Calculated properties

| crystal | symmetry | system | method | result | measured |
|---|---|---|---|---|---|
| HfO₄Pt | I4₁md | - | PBEsol | elastic constant C13 205.6 GPa; elastic constant C33 394.8 GPa; elastic constant C44 87.03 GPa; Voigt-Reuss-Hill Poisson ratio ν_VRH 0.347; vL (polycrystal) 5.796 km s⁻¹; polycrystalline transverse sound velocity 2.807 km s⁻¹ | - |
| AlY₂Zn | P4/mmm | - | PBEsol | elastic constant C13 54.89 GPa; elastic constant C33 97.78 GPa; elastic constant C44 63.38 GPa; Voigt-Reuss-Hill Poisson ratio ν_VRH 0.248; vL (polycrystal) 4.933 km s⁻¹; polycrystalline transverse sound velocity 2.857 km s⁻¹ | - |
| InNi₂Ta | P4/mmm | - | PBEsol | elastic constant C13 118.3 GPa; elastic constant C33 229.2 GPa; elastic constant C44 47.34 GPa; Voigt-Reuss-Hill Poisson ratio ν_VRH 0.356; vL (polycrystal) 4.403 km s⁻¹; polycrystalline transverse sound velocity 2.084 km s⁻¹ | - |
| AlV₂ | I4/mmm | - | SOGGA | elastic constant C13 104.0 GPa; elastic constant C33 253.3 GPa; elastic constant C44 127.9 GPa; Voigt-Reuss-Hill Poisson ratio ν_VRH 0.245; vL (polycrystal) 7.566 km s⁻¹; polycrystalline transverse sound velocity 4.400 km s⁻¹ | - |
| AuH₃K | I4/mmm | - | vdW-DF2 | elastic constant C13 9.02 GPa; elastic constant C33 44.98 GPa; elastic constant C44 8.08 GPa; Voigt-Reuss-Hill Poisson ratio ν_VRH 0.272; vL (polycrystal) 2.611 km s⁻¹; polycrystalline transverse sound velocity 1.461 km s⁻¹ | - |
| hexagonal Mn₃Sn | - | at 2 GPa | PBEsol | elastic constant C13 102.5 GPa; elastic constant C33 357.3 GPa; elastic constant C44 67.05 GPa; maximum site-projected spin moment 1.642 Bohr magnetons; Voigt-Reuss-Hill Poisson ratio ν_VRH 0.308; vL (polycrystal) 5.647 km s⁻¹ | Mn3Sn (hexagonal kagome, antiferromagnetic, P63/mmc) at ambient pressure: C13 = 18.1 GPa (single crystal, 300 K, resonant ultrasound spectroscopy), C33 = 165.3 GPa (single crystal, 300 K, resonant ultrasound spectroscopy), C44 = 52 GPa (single crystal, 300 K, resonant ultrasound spectroscopy); Mn3Sn (hexagonal, AB-stacked breathing kagome, P63/mmc) at ambient pressure: ordered moment = 3 μB (for Mn, neutron diffraction) |
| Cd₂SbZr | I4̄m2 | - | r²SCAN | elastic constant C13 56.28 GPa; elastic constant C33 146.7 GPa; elastic constant C44 35.63 GPa; Voigt-Reuss-Hill Poisson ratio ν_VRH 0.302; vL (polycrystal) 4.106 km s⁻¹; polycrystalline transverse sound velocity 2.185 km s⁻¹ | - |
| IrLiS₂ | P3̄m1 | - | PBEsol | elastic constant C13 38.78 GPa; elastic constant C33 89.05 GPa; elastic constant C44 31.67 GPa; Voigt-Reuss-Hill Poisson ratio ν_VRH 0.261; vL (polycrystal) 4.481 km s⁻¹; polycrystalline transverse sound velocity 2.548 km s⁻¹ | - |
| 1T-TiSe2 | P-3m1 | - | r2SCAN+D3(BJ) | elastic constant C13 14.13 GPa; elastic constant C33 40.64 GPa; elastic constant C44 15.27 GPa; Voigt-Reuss-Hill Poisson ratio ν_VRH 0.218 | C33 = 39 GPa, C44 = 14.3 GPa (trigonal, single crystal, inelastic neutron scattering) |
| AlF₆InSr | P312 | - | PBEsol | elastic constant C13 19.00 GPa; elastic constant C33 26.10 GPa; elastic constant C44 7.30 GPa; Voigt-Reuss-Hill Poisson ratio ν_VRH 0.415; vL (polycrystal) 3.331 km s⁻¹; polycrystalline transverse sound velocity 1.272 km s⁻¹ | - |
| B₂F₂O₃Sn | P31m | - | r²SCAN | elastic constant C13 19.23 GPa; elastic constant C33 64.78 GPa; elastic constant C44 33.70 GPa; Voigt-Reuss-Hill Poisson ratio ν_VRH 0.191; vL (polycrystal) 5.604 km s⁻¹; polycrystalline transverse sound velocity 3.465 km s⁻¹ | - |
| BaO₈S₂Zn | P3̄ | - | PBEsol | elastic constant C13 29.66 GPa; elastic constant C33 80.70 GPa; elastic constant C44 30.40 GPa; Voigt-Reuss-Hill Poisson ratio ν_VRH 0.210; vL (polycrystal) 4.473 km s⁻¹; polycrystalline transverse sound velocity 2.709 km s⁻¹ | - |
| CsH₂I₄K | I422 | - | PBEsol | elastic constant C13 6.20 GPa; elastic constant C33 11.45 GPa; elastic constant C44 3.41 GPa; Voigt-Reuss-Hill Poisson ratio ν_VRH 0.333; vL (polycrystal) 1.965 km s⁻¹; polycrystalline transverse sound velocity 0.982 km s⁻¹ | - |
| Li2PdBr6 | R-3 | - | rev-vdW-DF2 | elastic constant C13 9.49 GPa; elastic constant C33 22.48 GPa; elastic constant C44 6.29 GPa; Voigt-Reuss-Hill Poisson ratio ν_VRH 0.269 | - |
| Cd3Zn2Te5 | I-4m2 | - | PBEsol | elastic constant C13 37.81 GPa; elastic constant C33 60.33 GPa; elastic constant C44 22.48 GPa; Voigt-Reuss-Hill Poisson ratio ν_VRH 0.332; vL (polycrystal) 3.406 km s⁻¹; polycrystalline transverse sound velocity 1.708 km s⁻¹ | - |
| CdCsO₆P₃ | R3 | - | PBEsol | elastic constant C13 21.66 GPa; elastic constant C33 135.9 GPa; elastic constant C44 21.44 GPa; Voigt-Reuss-Hill Poisson ratio ν_VRH 0.286; vL (polycrystal) 4.192 km s⁻¹; polycrystalline transverse sound velocity 2.295 km s⁻¹ | - |